Nowotny–Juza LiZnN
functional: PW91
average volume per atom: 10.0 Å^3/atom
lab value: volume = 9.67 Å³/atom (diffraction)

antifluorite Mg$_2$C
functional: DFT-PBEsol
average volume per atom: 13.3 Å^3/atom

BiSbTe$_3$ in R3m
functional: PBE+D3(BJ)
average volume per atom: 32.5 Å^3/atom

TaNbN$_2$ in P3m1
functional: DFT-PBE
average volume per atom: 13.2 Å^3/atom

rutile GeO$_2$
functional: PET-OMat-S+D3(BJ) (machine-learned potential)
average volume per atom: 9.6 Å^3/atom
lab value: volume = 9.26 Å³/atom (diffraction)

HfPdSe$_4$ in P2/m, biaxially strained by -3% in the (100) plane
functional: rev-vdW-DF2
average volume per atom: 22.2 Å^3/atom

Ta2O5 in Pmmn
functional: DFT-PBE
average volume per atom: 14.1 Å^3/atom
lab value: Ta2O5 (Pmmm): volume = 12.73 Å³/atom (diffraction)

SnTi3O8 in P3m1
functional: rigid-ion Morse (force field)
average volume per atom: 24.6 Å^3/atom

Y$_4$MnFe$_3$Si$_4$ in P-4m2
functional: PET-OMat-S (machine-learned potential)
average volume per atom: 17.9 Å^3/atom

Sn2ScTaO6 in Fm-3m, at 5 GPa
functional: DFT-PBEsol
average volume per atom: 12.8 Å^3/atom

Hf$_3$ZrC$_2$N$_2$ in Pm, uniaxial strain ∥ [001]: +1%
functional: DFT-PBEsol
average volume per atom: 12.0 Å^3/atom

LaAu$_3$SiAl in P2/m
functional: RPBE
average volume per atom: 20.4 Å^3/atom

AlBAs2 in R3m
functional: DFT-PBE
average volume per atom: 18.6 Å^3/atom

CdHgSSe in P3m1
functional: DFT (LDA)
average volume per atom: 25.9 Å^3/atom

ScGaSb$_2$ in P3m1
functional: SCAN
average volume per atom: 32.4 Å^3/atom

α-cadmium sulfate, +1.5% biaxial strain in the (001) plane
functional: DFT-PBE
average volume per atom: 13.3 Å^3/atom
lab value: unstrained CdSO4 (Pmn21): volume = 12.12 Å³/atom (diffraction)

L12 Ni$_3$Mn
functional: DFT-PBE
average volume per atom: 11.3 Å^3/atom
lab value: volume = 11.60 Å³/atom (diffraction)

SrSc2NbO6 in R32
functional: BLYP
average volume per atom: 13.6 Å^3/atom

CoPt2Si6 in I4/mmm
functional: DFT-PBEsol
average volume per atom: 14.8 Å^3/atom

CoAl in P6$_3$/mmc, NSP calculation
functional: DFT-PBEsol
average volume per atom: 11.9 Å^3/atom

Se$_3$As$_2$S$_{11}$ in P-1, uniaxial strain ∥ [001]: +0.8%
functional: PBE+D3(BJ)
average volume per atom: 22.6 Å^3/atom

Ta2V3CN4 in P3m1, -1.2% biaxial strain in the (10-10) plane
functional: PET-OMat-S (machine-learned potential)
average volume per atom: 9.5 Å^3/atom

RuPtPd$_4$Si$_6$ in I-42m
functional: PET-OMat-S (machine-learned potential)
average volume per atom: 16.1 Å^3/atom

Sn$_3$Pb$_3$C$_4$Ge$_2$ in P3m1, at 4.5 GPa
functional: rev-vdW-DF2
average volume per atom: 20.5 Å^3/atom